Simulation summary

Within LDA, Ta₂TiWCo₈ in P4̄m2 (at 6 GPa) is found to have a net spin moment of 0.02 μB per atom.
MoSe2 in P-3m1 was studied in r²SCAN+D3(BJ), where its E_form equals -0.50 eV/atom. Experiment gives MoSe2 (P63/mmc) a formation enthalpy of -234.2 kJ/mol, or -0.8091 eV/atom (powder, 298.15 K, fluorine-combustion calorimetry).
Within r2SCAN, Ba4Au2AsP in P2/m (remark: doubtful) is found to have a harmonic average of the effective mass of holes over crystal directions of 1.047 mₑ.
Within vdW-DF2, GaIn₄As₂Sb₃ in I4̄m2 (+2% uniaxial strain along [100]) is found to have a volume of 35.9 Å³ per atom.
Within SOGGA, RbAs4N3O6 in P6/mmm (remark: doubtful: it includes the strain energy of another functional's geometry) is found to have an E_form of -0.96 eV/atom.
Within PBEsol+SOC, Sc₂AlCo₃ in R3̄m is found to have a computed electronic band gap of 0.00 eV.
Within PBEsol, K2UO4 in I4/mmm is found to have a volume of 17.5 Å³ per atom. In the lab, it shows a volume of 17.62 Å³/atom (diffraction).
HfSeBr2 in R3m was studied in HSE06 (remark: doubtful), where its electron effective mass m* equals 2.50 mₑ.
Within HSE06, Ga₃B₃P₂Sb₄ in Cm is found to have a computed min. direct gap of 0.939 eV.
Within LDA, PdTe in F-43m is found to have a density of states within about 0.2 eV of the Fermi energy of 0.760 states/eV per atom, an average vF of 7.781 10⁵ m/s and an energy difference ΔE with respect to the P63/mmc phase of 263.9 meV atom⁻¹.
TaPtS4 in P2/m (on the lattice of TaPtSe4) was studied in r²SCAN+D3(BJ), where its density of states within about 0.2 eV of the Fermi energy equals 0.515 states/eV per atom.
Pb₄AsSbBr₂ in P2/m was studied in vdW-DF2, where its volume equals 36.2 Å³ per atom.
Within PET-OMat-S (machine-learned potential), VSi₂C₃ in Cmc2₁ is found to have a GH of 95.83 GPa, an E_Hill of 245.9 GPa, a VRH Poisson's ratio of 0.283, a longitudinal sound speed in the polycrystalline material of 9.345 km/s, an aggregate shear-wave velocity VS of 5.142 km/s and a Debye temperature ΘD from the average sound velocity of 768.9 K.
C3S8 in P-1 (at 4.5 GPa) was studied in rVV10 (remark: without LO-TO splitting), where its maximum zone-center phonon frequency (no LO-TO splitting) equals 1412 cm-1.
Within PBEsol, ZrPt3 in I4/mmm is found to have a volume of 16.1 Å³ per atom. Experiment gives ZrPt3 (Pm-3m) a volume of 15.88 Å³/atom (diffraction).
C₄H₈N₂O₂Se in P1̄ (+1% biaxial strain in the (010) plane, other dimensions held) was studied in r²SCAN+D3(BJ)-ATM (remark: doubtful: the cell may not be fully relaxed), where its harmonic average of the effective mass of holes over crystal directions equals 4.177 mₑ.